trigonal TiHf<sub>2</sub>S<sub>6</sub> in No. 162 by r2SCAN+rVV10 => mass per unit volume 5.174 g/cm^3, mean nearest-neighbour distance 2.466 Å, length of lattice vector a 6.163 Å, unit-cell edge length c 5.827 Å, mean Hf-site bond distance (CN = 6) 2.526 Å
orthorhombic MnNF in No. 31, external pressure of 8 GPa by r²SCAN => total magnetic moment per atom 0.00 μB/atom
tetragonal V<sub>2</sub>Cr<sub>3</sub> in No. 139 by PBEsol => V/N 11.7 Å³ per atom
orthorhombic Ba<sub>2</sub>Lu<sub>2</sub>O<sub>5</sub> in No. 46, under biaxial strain of +0.75% in the (100) plane by HSE06 => calculated lowest direct bandgap 3.855 eV
tetragonal Au<sub>6</sub>Si in No. 123 by PBEsol => V/N 17.2 Å³ per atom
rhombohedral Ag<sub>2</sub>Zn<sub>3</sub>Al<sub>3</sub> in No. 155 by r²SCAN => length of lattice vector a 7.093 Å, unit-cell edge length c 8.692 Å, mass per unit volume 6.482 g/cm^3, mean nearest-neighbour distance 2.580 Å
rhombohedral Pb<sub>3</sub>CdS<sub>2</sub>Se<sub>2</sub> in No. 160, under biaxial strain of -1.5% in the (11-20) plane by HSE06 => V/N 25.9 Å³ per atom
HfZrS2Se2 in P3m1 by r²SCAN (remark: doubtful: it includes the strain energy of another functional's geometry) => energy relative to the Cm ordering 0.268 meV atom⁻¹
trigonal B<sub>6</sub>PBi<sub>3</sub>Sb<sub>2</sub> in No. 156, uniaxial strain ε = +2.4% along [1-100] by HSE06 => calculated lowest direct bandgap 0.386 eV, strain energy per atom 6.360 meV atom⁻¹, uniaxial stress (+ tensile, − compressive) 4.847 GPa
W2MoSe4Te2 in P3m1, -0.75% biaxial strain in the (0001) plane by rev-vdW-DF2 => direction-averaged hole mass m<sub>h</sub> (harmonic mean) 0.692 mₑ, strain energy per atom 1.657 meV atom⁻¹, mean biaxial stress (tension positive) -1.492 GPa
trigonal HfTaSnS<sub>6</sub> in No. 156, at the lattice parameters of HfTaSnSe<sub>6</sub> by MS2 => electronic density of states near the Fermi level (within about 0.2 eV) 0.293 states/eV per atom
ZnGeO3 in R32 by HSE06 => V/N 9.8 Å³ per atom
trigonal ZnCd<sub>5</sub>S<sub>2</sub>Te<sub>4</sub> in No. 156 by PET-OMat-S (machine-learned potential) => lowest optical-branch frequency at the BZ center (negative for an imaginary mode) 18.60 cm-1
orthorhombic Ta<sub>2</sub>TiMo<sub>9</sub> in No. 71 by PBEsol => lowest optical-branch frequency at the BZ center (negative for an imaginary mode) 135.4 cm-1
orthorhombic Ba<sub>3</sub>PSb in No. 59 by HSE06 => calculated lowest direct bandgap 1.162 eV, median ħω of optical transitions 3.767 eV
monoclinic VNbO<sub>4</sub> in No. 15 by PBEsol => V/N 9.8 Å³ per atom
FeCo15Ni4 in P4/mmm, at 5 GPa by PBEsol => V/N 10.2 Å³ per atom
cubic TaCuAgAl in No. 216 by PBEsol (remark: doubtful) => electronic density of states near the Fermi level (within about 0.2 eV) 0.690 states/eV per atom, mean magnitude of the group velocity on the Fermi surface 3.371 10⁵ m/s
Sn3Si2 in Imma by SCAN+rVV10 => V/N 28.2 Å³ per atom
tetragonal MnBeZn<sub>2</sub>S<sub>4</sub> in No. 121, at the lattice parameters of MgBeZn<sub>2</sub>S<sub>4</sub> by r²SCAN => highest spin moment of any atom 4.371 Bohr magnetons, median ħω of optical transitions 6.935 eV
TiMoTaC3 in P3m1, at 4 GPa by HSE06 => calculated energy gap 0.00 eV
tetragonal HfTiCu in No. 129, under biaxial strain of -1.5% in the (110) plane by PET-MAD-S 1.6 (machine-learned potential) => strain energy per atom 4.463 meV atom⁻¹, mean biaxial stress (tension positive) -2.872 GPa
monoclinic C<sub>7</sub>H<sub>3</sub>F<sub>2</sub>N in No. 11, external pressure of 2 GPa by PET-OMAD-S+D3(BJ) (machine-learned potential) (remark: without LO-TO splitting) => ω<sub>max</sub>(Γ) 3159 cm-1
Au2InPd7Sn2 in Cm by HSE06 => electronic density of states near the Fermi level (within about 0.4 eV) 0.315 states/eV per atom
K2GeBr6 in I4/m by TPSSh => calculated lowest direct bandgap 1.842 eV
cubic Mn<sub>3</sub>Ga in No. 225 by r²SCAN (remark: not the ground state) => formation energy from the elements 0.00 eV per atom
orthorhombic ordered BaS<sub>0.25</sub>Se<sub>0.75</sub> in No. 65 by r²SCAN => calculated energy gap 2.41 eV
HfMo2Si3C6 in P3m1 by r²SCAN => mass per unit volume 6.035 g/cm^3, mean nearest-neighbour distance 1.948 Å, length of lattice vector a 3.181 Å, unit-cell edge length c 16.53 Å, mean Hf-site bond distance (CN = 4) 2.111 Å
Föppl-structure lithium peroxide, under biaxial strain of -3% in the (10-10) plane by HSE06 => unit-cell edge length c 7.383 Å, mass per unit volume 2.490 g/cm^3, mean nearest-neighbour distance 1.748 Å, shortest center-to-vertex distance in the Li coordination polyhedron 1.929 Å, maximum distance from Li to its first-shell neighbors 2.156 Å, lattice strain perpendicular to the (10-10) planes 1.378 % [experiment: unstrained LiO (P63/mmc): a = 3.142, c = 7.65 Å (experimental geometry quoted from Föppl), density = 2.31 g/cm³]
rhombohedral ordered Mg<sub>0.8</sub>Hg<sub>0.2</sub>S in No. 166 by MS-PBEl => formation energy from the elements -1.12 eV per atom
rhombohedral Sc<sub>2</sub>SiSe in No. 166, at the lattice parameters of Sc<sub>2</sub>SiS by r²SCAN => mean nearest-neighbour distance 2.662 Å, mean Se-site bond distance (CN = 6) 2.724 Å
Fe2Co5Ni in I4/mmm by PBEsol => formation energy from the elements 0.00 eV per atom